First-principles data

[LDA] MoSn3S8 [Pm]: density of electronic states g(E) within roughly 0.4 eV on either side of the Fermi level = 0.256 states/eV per atom
[bond-order (force field)] Cd2SeTe [P3m1], uniaxially strained by -3% along [1-100], zero transverse strain: strain energy per atom = 5.190 meV atom⁻¹, σ_uniaxial (tensile > 0) = -1.926 GPa
[SevenNet-l3i5 (machine-learned potential)] HgS [P6_3mc]: enthalpy of formation = -0.1 eV atom⁻¹ [expt.: HgS (phase not stated): formation enthalpy -58.2 kJ/mol, or -0.302 eV/atom (298 K)]
[EAM (force field)] Cu3Ni [Pm-3m]: longitudinal wave speed c_L in a polycrystal = 4.900 km s⁻¹, transverse sound velocity v_t of the polycrystalline aggregate = 2.618 km s⁻¹, θ_D^el = 384.5 K
[GW (G0W0 from PBEsol)] InN2Y [R-3m]: calculated lowest direct bandgap = 2.645 eV
[revPBE+U] B6Eu [Pm-3m]: volume per atom = 11 Å³ per atom [expt.: volume 10.51 Å³/atom (diffraction)]
[GGA-PBEsol] BaO6SrTi2 [Amm2], biaxially strained by +3% in the (001) plane: volume per atom = 13 Å³ per atom
[GFN1-xTB (tight binding)] Mo2Se8SnTi [C2/m], uniaxially strained by -3% along [001], zero transverse strain (remark: doubtful: it relaxed to a cell whose proportions differ from the given one's by over 8%): calculated energy gap = 0.0 eV
[GGA-PBE] Hf2Zr3Al [R32]: density of electronic states g(E) within roughly 0.2 eV on either side of the Fermi level = 0.898 states/eV per atom
[optB88-vdW] Ag4Au3In5 [Cm], biaxially strained by -0.75% in the (010) plane: volume per atom = 21 Å³ per atom
[rev-vdW-DF2] LaIn3 [Pm-3m]: Voigt–Reuss–Hill shear modulus = 28.60 GPa, isotropic Young's modulus in the Voigt–Reuss–Hill (VRH) scheme = 72.57 GPa, second-order elastic constant C11 = 86.68 GPa, second-order elastic constant C12 = 35.07 GPa, second-order elastic constant C44 = 30.63 GPa, Poisson's ratio (Hill) = 0.269
[GGA-PBEsol] CdMnTe2 [Cm], ε_[010] = -1.5%, uniaxial: maximum distance from Cd to its first-shell neighbors = 2.799 Å, mean ε_trans = 0.551 %
[r²SCAN] Ga3AlN4 [P3m1], +3% biaxial strain in the (0001) plane: strain energy per atom = 26.97 meV atom⁻¹, half-trace of the in-plane stress tensor (compression negative) = 12.29 GPa
[GGA-PBE] NbO8Rb3 [I-42m]: volume per atom = 18 Å³ per atom
[GGA-PBE] CuMnTe2 [P4/mmm]: spin polarization near the Fermi level = -7.80 %, maximum local spin moment = 3.843 Bohr magnetons
[PBE+U] Mg23Gd6C [Fm-3m]: unit-cell parameter a = 14.29 Å [expt.: a = 14.32 Å (298 K, diffraction)]